DFT results

GGA-PBEsol predicts that anatase TiO2 [I41/amd] (+2% biaxial strain in the (001) plane) has a volume of 11 Å³/atom. When unstrained TiO2 (I41/amd) is measured, the volume is 11.17 Å³/atom (diffraction). Stillinger-Weber (force field) predicts that ZnCdSe2 [P-4m2] has a volume of 25 Å³/atom.